HSE06+D3(BJ) predicts that rhombohedral SnS$_2$ [R$\bar{3}$m] (+0.8% biaxial strain in the (0001) plane) has a mean atomic volume of 22.0 Å³/atom. vdW-DF-C09 predicts that cinnabar (HgS) [P3$_2$21] has an E$_{form}$ of -0.43 eV/atom. As measured, it has a formation enthalpy of -58 kJ/mol, or -0.301 eV/atom (α). DFT (PBEsol) gives rhombohedral CsErTe$_2$ [R$\bar{3}$m] (remark: not the ground state) a total magnetic moment per atom of 0.70 Bohr magnetons per atom. DFT (PBEsol) gives tetragonal TiIr$_2$Zn [P4/mmm] a basal-plane ρλ of 38.03 10⁻¹⁶ Ω m², a (ρλ)_c of 27.87 10⁻¹⁶ Ω m², a Hill-averaged Poisson ratio of 0.329, a polycrystalline longitudinal elastic wave velocity v$_l$ of 5.037 km s⁻¹, a transverse elastic wave velocity in the polycrystal of 2.540 km s⁻¹ and a Debye temperature from elastic constants of 352.9 K. DFT (PBEsol) predicts that orthorhombic La$_2$Pt$_4$ZnAg$_3$ [C222] has an E$_{form}$ of -0.56 eV/atom. vdW-DF-cx predicts that tetragonal ordered Hf$_{1.5}$Zr$_{1.5}$Rh$_2$Cu [I4/mmm] has an electronic DOS in a window of about ±0.4 eV centered on the Fermi energy of 0.822 states/eV per atom. hybrid DFT (HSE06) gives trigonal Ca$_2$Ni$_3$ [P$\bar{3}$m1] (on the lattice of Sr2Ni3) a lowest optical phonon frequency at Γ (imaginary shown as negative) of 66.38 1/cm. DFT (PBEsol) predicts that rhombohedral Hg$_2$Cu$_3$S$_5$ [R3m] has a mean atomic volume of 19.6 Å³/atom. DFT (r2SCAN) gives LiCo2GaS4 [I-42m] (remark: doubtful) a direction-averaged hole mass m$_h$ (harmonic mean) of 2.525 m_e. DFT (r2SCAN) predicts that YVN2 [P63/mmc] (remark: without LO-TO splitting) has a highest optical phonon frequency at Γ of 700 1/cm. DFT (LDA) gives cubic NbCo$_2$Zn [Fm$\bar{3}$m] (+2.4% biaxial strain in the (001) plane) an electronic DOS in a window of about ±0.2 eV centered on the Fermi energy of 0.882 states/eV per atom, a Fermi velocity averaged over the Fermi surface of 2.437 10⁵ m/s and a maximum local spin moment of 0.000 μB. hybrid DFT (HSE06) gives trigonal SrZnAsH [P3m1] a maximum zone-centre phonon frequency ω$_{max}$ of the modelled cell of 1200 1/cm. hybrid DFT (HSE06) gives monoclinic ordered Cd$_{0.4}$Hg$_{0.6}$S$_{0.2}$Te$_{0.8}$ [Cm] a mean atomic volume of 33.2 Å³/atom. r2SCAN50 gives rhombohedral ordered In$_{0.2}$Ga$_{0.8}$P$_{0.6}$Sb$_{0.4}$ [R3m] (+3% biaxial strain in the (0001) plane) a strain energy E$_s$ of 22.57 meV/atom and an average in-plane stress (tensile positive) of 4.761 GPa. PET-OMat-S (machine-learned potential) predicts that TiCr3Al2 [P4/mmm] has an E$_{form}$ of -0.01 eV/atom. MACE-MPA-0 (machine-learned potential) gives Rb2VMnF6 [Fm-3m] (remark: without LO-TO splitting) a highest optical phonon frequency at Γ of 428 1/cm. DFT (PBEsol) predicts that In3BP4 [Pmm2] has a calculated E$_g$^dir of 0.459 eV. hybrid DFT (HSE06) gives rhombohedral CdTiBr$_6$ [R$\bar{3}$] a calculated E$_g$^dir of 2.326 eV, a direction-averaged hole mass m$_h$ (harmonic mean) of 0.948 m_e, a G$_{VRH}$ of 12.44 GPa, a Hill-averaged Young's modulus of 31.24 GPa, an elastic modulus C$_{11}$ of 33.77 GPa and an elastic modulus C$_{12}$ of 9.54 GPa. DFT (PBEsol) gives hexagonal Nb$_4$AuGaC$_2$ [P$\bar{6}$m2] an intrinsic resistivity at 300 K of 23.7 uOhm cm. DFT (PBEsol) gives rhombohedral Ir$_3$Au [R$\bar{3}$m] (+2% biaxial strain in the (0001) plane) an electronic DOS in a window of about ±0.2 eV centered on the Fermi energy of 0.934 states/eV per atom, a Fermi velocity averaged over the Fermi surface of 5.153 10⁵ m/s, a strain energy E$_s$ of 22.38 meV/atom and an average in-plane stress (tensile positive) of 11.49 GPa. PBEsol+D3 gives wurtzite GaN [P63mc] (-2.4% uniaxial strain along [1-100]) a mean atomic volume of 11.2 Å³/atom. Experimentally, unstrained GaN (P63mc) has a volume of 11.52 Å³/atom (diffraction). DFT (r2SCAN) gives rhombohedral Ga$_7$P$_2$Bi$_2$Sb$_3$ [R3m] an E$_{form}$ of -0.17 eV/atom. SevenNet-l3i5 (machine-learned potential) predicts that ilmenite LiNbO$_3$ has an E$_{form}$ of -2.46 eV/atom. When LiNbO3 (hexagonal, R3c) is measured, the formation enthalpy is -1365.2 kJ/mol (298 K). DFT (PBEsol) gives tetragonal ZrTiCuIn [P4mm] a basal-plane ρλ of 11.06 10⁻¹⁶ Ω m², a (ρλ)_c of 25.53 10⁻¹⁶ Ω m², a Hill-averaged Poisson ratio of 0.325, a polycrystalline longitudinal elastic wave velocity v$_l$ of 4.900 km s⁻¹, a transverse elastic wave velocity in the polycrystal of 2.494 km s⁻¹ and a Debye temperature from elastic constants of 320.5 K.